First-principles data

r²SCAN+U shifted to the HSE06 gap predicts that Ag4MgMo2Te8O24 (space group P1) has a refractive index extrapolated to infinite wavelength of 2.24, an ε_inf of 5.02, an index of refraction at 589 nm of 2.35, a double refraction at long wavelengths of 0.143, a 589 nm birefringence of 0.159 and an energy at which direct absorption first reaches 1 per micrometre of 2.98 eV.
r²SCAN+rVV10 shifted to the HSE06 gap predicts that C8H18Cl2N6O4Pt (space group P-1) has a refractive index extrapolated to infinite wavelength of 1.73, an ε_inf of 3.00, an index of refraction at 589 nm of 1.76, a double refraction at long wavelengths of 0.166, a 589 nm birefringence of 0.178 and a νd of 39.
r²SCAN+U+rVV10 shifted to the HSE06 gap predicts that RbKCo2Cl8 (space group P-1) has a refractive index extrapolated to infinite wavelength of 1.80, an ε_inf of 3.24, an index of refraction at 589 nm of 1.93, a double refraction at long wavelengths of 0.014, a 589 nm birefringence of 0.049 and an energy at which direct absorption first reaches 1 per micrometre of 2.54 eV.
r²SCAN shifted to the HSE06 gap predicts that Na2Pd(NO2)4 (space group Pna2_1) has a refractive index extrapolated to infinite wavelength of 1.82, an ε_inf of 3.29, an index of refraction at 589 nm of 1.88, a double refraction at long wavelengths of 0.111, a 589 nm birefringence of 0.110 and a νd of 16.
r²SCAN+rVV10 shifted to the HSE06 gap gives Bi2O2Se (space group C2/c) a refractive index extrapolated to infinite wavelength of 3.13, an ε_inf of 9.80, an index of refraction at 589 nm of 3.80, a double refraction at long wavelengths of 0.399, a 589 nm birefringence of 0.602 and an energy at which direct absorption first reaches 1 per micrometre of 1.92 eV. In experiments on Bi2O2Se (I4/mmm), the electronic permittivity is 13.3 (single crystal, in the basal plane, infrared reflectivity fit).
r²SCAN shifted to the HSE06 gap + SOC gives BiMoO4Br (space group C2/m) a refractive index extrapolated to infinite wavelength of 2.21, an ε_inf of 4.88, an index of refraction at 589 nm of 2.32, a double refraction at long wavelengths of 0.224, a 589 nm birefringence of 0.271 and a νd of 14.
r²SCAN+rVV10 shifted to the HSE06 gap gives KSnS4 (space group P21/c) a refractive index extrapolated to infinite wavelength of 2.28, an ε_inf of 5.21, an index of refraction at 589 nm of 2.45, a double refraction at long wavelengths of 0.195, a 589 nm birefringence of 0.238 and an energy at which direct absorption first reaches 1 per micrometre of 2.55 eV.
r²SCAN+rVV10 shifted to the HSE06 gap gives CsBe2Cl5 (space group C2) a refractive index extrapolated to infinite wavelength of 1.68, an ε_inf of 2.83, an index of refraction at 589 nm of 1.70, a double refraction at long wavelengths of 0.003, a 589 nm birefringence of 0.004 and a νd of 56.
r²SCAN+rVV10 shifted to the HSE06 gap predicts that C10H16Br2N2O2S (space group P-1) has a refractive index extrapolated to infinite wavelength of 1.75, an ε_inf of 3.06, an index of refraction at 589 nm of 1.78, a double refraction at long wavelengths of 0.104, a 589 nm birefringence of 0.115 and a νd of 33.
r²SCAN shifted to the HSE06 gap gives HfNb3O6 (space group R-3) a refractive index extrapolated to infinite wavelength of 2.65, an ε_inf of 7.01, an index of refraction at 589 nm of 2.99, a double refraction at long wavelengths of 0.022, a 589 nm birefringence of 0.062 and an energy at which direct absorption first reaches 1 per micrometre of 2.23 eV.
r²SCAN shifted to the HSE06 gap gives Zn2SnTa2O8 (space group C2/c) a refractive index extrapolated to infinite wavelength of 2.19, an ε_inf of 4.81, an index of refraction at 589 nm of 2.28, a double refraction at long wavelengths of 0.063, a 589 nm birefringence of 0.080 and a νd of 19.
r²SCAN+rVV10 shifted to the HSE06 gap gives Rb3ScNp2S6 (space group C2/m) a refractive index extrapolated to infinite wavelength of 2.42, an ε_inf of 5.83, an index of refraction at 589 nm of 2.67, a double refraction at long wavelengths of 0.424, a 589 nm birefringence of 0.648 and an energy at which direct absorption first reaches 1 per micrometre of 1.66 eV.
r²SCAN+U+rVV10 shifted to the HSE06 gap gives LiTlMoCl6 (space group C2) a refractive index extrapolated to infinite wavelength of 2.08, an ε_inf of 4.32, an index of refraction at 589 nm of 1.96, a double refraction at long wavelengths of 0.215, a 589 nm birefringence of 0.169 and an energy at which direct absorption first reaches 1 per micrometre of 1.32 eV.
r²SCAN+rVV10 shifted to the HSE06 gap gives Bi2VSe4 (space group C2/m) a refractive index extrapolated to infinite wavelength of 3.41, an ε_inf of 11.7, an index of refraction at 589 nm of 3.79, a double refraction at long wavelengths of 0.248, a 589 nm birefringence of 0.816 and an energy at which direct absorption first reaches 1 per micrometre of 1.53 eV.
r²SCAN+rVV10 shifted to the HSE06 gap predicts that C6H12MgO14P2 (space group P-1) has a refractive index extrapolated to infinite wavelength of 1.62, an ε_inf of 2.63, an index of refraction at 589 nm of 1.64, a double refraction at long wavelengths of 0.222, a 589 nm birefringence of 0.247 and a νd of 40.
r²SCAN+rVV10 shifted to the HSE06 gap gives CuSb2Xe2F16 (space group P2_1/c) a refractive index extrapolated to infinite wavelength of 1.50, an ε_inf of 2.24, an index of refraction at 589 nm of 1.51, a double refraction at long wavelengths of 0.158, a 589 nm birefringence of 0.169 and a νd of 56.
r²SCAN+rVV10 shifted to the HSE06 gap predicts that C16H12MnN8 (space group C2/c) has a refractive index extrapolated to infinite wavelength of 1.71, an ε_inf of 2.93, an index of refraction at 589 nm of 1.74, a double refraction at long wavelengths of 0.205, a 589 nm birefringence of 0.221 and a νd of 32.
r²SCAN+rVV10 shifted to the HSE06 gap gives CuC10N2H6I4Br2 (space group P-1) a refractive index extrapolated to infinite wavelength of 1.97, an ε_inf of 3.90, an index of refraction at 589 nm of 2.06, a double refraction at long wavelengths of 0.411, a 589 nm birefringence of 0.446 and an energy at which direct absorption first reaches 1 per micrometre of 2.76 eV.
r²SCAN shifted to the HSE06 gap + SOC gives TlBi3F10 (space group Fm-3m) a refractive index extrapolated to infinite wavelength of 1.87, an ε_inf of 3.49, an index of refraction at 589 nm of 1.91, a νd of 27, an energy at which direct absorption first reaches 1 per micrometre of 4.91 eV and a calculated blueshift of the absorption onset from the bandgap of 0.02 eV.
r²SCAN+U shifted to the HSE06 gap predicts that rhodonite (MnSiO3) has a refractive index extrapolated to infinite wavelength of 1.71, an ε_inf of 2.92, an index of refraction at 589 nm of 1.73, a double refraction at long wavelengths of 0.012, a 589 nm birefringence of 0.013 and a νd of 56. When it is measured, the refractive index is 1.733 (rhodonite, at 589 nm) and the size of the birefringence is 0.013 (rhodonite, single crystal, at 589 nm).
r²SCAN+rVV10 shifted to the HSE06 gap predicts that CaY2Se4 (space group P2/m) has a refractive index extrapolated to infinite wavelength of 2.43, an ε_inf of 5.92, an index of refraction at 589 nm of 2.62, a double refraction at long wavelengths of 0.111, a 589 nm birefringence of 0.164 and an energy at which direct absorption first reaches 1 per micrometre of 3.03 eV.
r²SCAN+rVV10 shifted to the HSE06 gap gives Cs2ZrAs2 (space group Ibam) a refractive index extrapolated to infinite wavelength of 2.59, an ε_inf of 6.70, an index of refraction at 589 nm of 2.46, a double refraction at long wavelengths of 0.744, a 589 nm birefringence of 0.829 and an energy at which direct absorption first reaches 1 per micrometre of 1.16 eV.
r²SCAN shifted to the HSE06 gap predicts that CsRbNpF6 (space group P-31c) has a refractive index extrapolated to infinite wavelength of 1.41, an ε_inf of 1.99, an index of refraction at 589 nm of 1.42, a double refraction at long wavelengths of 0.017, a 589 nm birefringence of 0.017 and a νd of 81.
r²SCAN+rVV10 shifted to the HSE06 gap predicts that C10H16N2O3S4 (space group C2/c) has a refractive index extrapolated to infinite wavelength of 1.86, an ε_inf of 3.46, an index of refraction at 589 nm of 1.93, a double refraction at long wavelengths of 0.264, a 589 nm birefringence of 0.321 and a νd of 16.
r²SCAN shifted to the HSE06 gap gives Na3Ca2BiO6 (space group Fddd) a refractive index extrapolated to infinite wavelength of 1.88, an ε_inf of 3.52, an index of refraction at 589 nm of 1.94, a double refraction at long wavelengths of 0.032, a 589 nm birefringence of 0.039 and a νd of 17.
r²SCAN+U shifted to the HSE06 gap predicts that ZnVP2O7 (space group P-1) has a refractive index extrapolated to infinite wavelength of 1.72, an ε_inf of 2.96, an index of refraction at 589 nm of 1.74, a double refraction at long wavelengths of 0.043, a 589 nm birefringence of 0.047 and a νd of 57.
r²SCAN shifted to the HSE06 gap predicts that Ti3Pd4Sb4 (space group I-42m) has a refractive index extrapolated to infinite wavelength of 4.34, an ε_inf of 18.8, an index of refraction at 589 nm of 4.95, a double refraction at long wavelengths of 0.031, a 589 nm birefringence of 0.038 and an energy at which direct absorption first reaches 1 per micrometre of 1.34 eV.
r²SCAN+rVV10 shifted to the HSE06 gap predicts that C20H20N2O6 (space group P-1) has a refractive index extrapolated to infinite wavelength of 1.82, an ε_inf of 3.30, an index of refraction at 589 nm of 1.89, a double refraction at long wavelengths of 0.451, a 589 nm birefringence of 0.560 and a νd of 13.
r²SCAN+U shifted to the HSE06 gap predicts that TmCrO4 (space group I4_122) has a refractive index extrapolated to infinite wavelength of 2.18, an ε_inf of 4.75, an index of refraction at 589 nm of 2.56, a double refraction at long wavelengths of 0.177, a 589 nm birefringence of 0.121 and an energy at which direct absorption first reaches 1 per micrometre of 2.33 eV.
r²SCAN+rVV10 shifted to the HSE06 gap gives Cs4RhO4 (space group I4/m) a refractive index extrapolated to infinite wavelength of 2.02, an ε_inf of 4.07, an index of refraction at 589 nm of 2.14, a double refraction at long wavelengths of 0.275, a 589 nm birefringence of 0.351 and an energy at which direct absorption first reaches 1 per micrometre of 2.95 eV.
r²SCAN+rVV10 shifted to the HSE06 gap gives TlBiSe2 (space group R-3m) a refractive index extrapolated to infinite wavelength of 4.08, an ε_inf of 16.7, an index of refraction at 589 nm of 5.29, a double refraction at long wavelengths of 0.087, a 589 nm birefringence of 0.293 and an energy at which direct absorption first reaches 1 per micrometre of 0.99 eV.
r²SCAN+rVV10 shifted to the HSE06 gap predicts that C10H7N3S2 (space group P2_1/m) has a refractive index extrapolated to infinite wavelength of 1.88, an ε_inf of 3.52, an index of refraction at 589 nm of 1.94, a double refraction at long wavelengths of 0.385, a 589 nm birefringence of 0.433 and a νd of 19.